## Fr3K2H5 in C2/m, monoclinic
r2SCAN+rVV10 results
energy above hull: 24 meV/atom
density: 4.39 g/cm³
formation energy with spin-orbit coupling: -0.239 eV/atom

## Sr2AlSi in P2_1/m, monoclinic
r²SCAN results
wavelength (dip in reflectance): 540 nm
reflectance (dip in reflectance): 38 %

## SrCa2CoF8 in P2/m, monoclinic
r2SCAN+U results
nearest neighbours (Co–F): 2.17 Å
nearest neighbours (Ca–F): 2.30 Å
nearest neighbours (Sr–F): 2.40 Å

## hexagonal Y(OH)3 in P6_3/m, hexagonal
GW (G0W0 from r2SCAN) results
calculated band gap: 6.72 eV

## BiMgFe2O6 in R3, rhombohedral
r2SCAN+U results
states at Fermi level with spin-orbit coupling: 0.07 per eV per atom

## Rb2KRuF6 in C2/m, monoclinic
r²SCAN results
energy above hull: 1 meV/atom
cohesive energy: 4.02 eV/atom
density: 3.97 g/cm³

## PtAuAl4 in P4/mmm, tetragonal
r²SCAN results
field gradient Vzz (Al): -0.93 ×10²¹ V/m²
field gradient's asymmetry (Al): 0.84
quadrupole coupling size (Al): 3.29 MHz
highest NQR line (Al): 0.893 MHz

## Ti3Pt in Pm-3n
r²SCAN results
volume: 15.9 Å³/atom
expt.: volume = 15.91 Å³/atom (diffraction)